Calculations on perovskite strontium germanate with revTPSS yield an isotropic shear modulus of 131 GPa, an orientation-averaged Young's modulus of 316 GPa, an isotropic Poisson ratio ν of 0.208, a C11 of 324 GPa, a C12 of 109 GPa and a C13 of 109 GPa.

Experimentally, CsOH (Cmcm) has a formation enthalpy of -417.2 kJ/mol (298 K). Calculations on cesium hydroxide (Cmc2₁) with r2SCAN+rVV10 yield a formation enthalpy of -1.5 eV/atom.

With BEEF-vdW, we obtain for CuHg(SeO₃)₂ (P2₁/c) (remark: in its own antiferromagnetic order) a net magnetic moment μ of 0.0 μB per atom.

When Mo3Si (Pm-3n) is measured, the C44 is 130 GPa (single crystal, nanoindentation). With vdW-DF3-opt2, we obtain for A15 trimolybdenum silicide (Pm-3n) a C33 of 483 GPa, a C44 of 112 GPa and a C66 of 112 GPa.

As measured, ZnFe2O4 (Fd-3m) has a = 8.42 Å (spinel, synthetic). With r2SCAN, we obtain for franklinite (zinc ferrite) a cell length a of 8.423 Å.

In the lab, Fe2As (P4/nmm) shows an ordered moment of 1.28 μB (Cu2Sb type, for Fe, M(I) site). With PBE+D3, we obtain for diiron arsenide (P4/nmm) a μ_spin(Fe) of 2.03 μB.

Experimentally, Cd4P2I3 (Pbca) has a volume of 28.83 Å³/atom (diffraction). With r2SCAN+rVV10, we obtain for Cd4P2I3 (Pbca) a cell volume per atom of 29 Å³/atom.

Calculations on Ba₃Ho₂P₄S₁₆ (Pbcn) with PBE (remark: 4f levels left out) yield a computed energy band gap of 2.4 eV.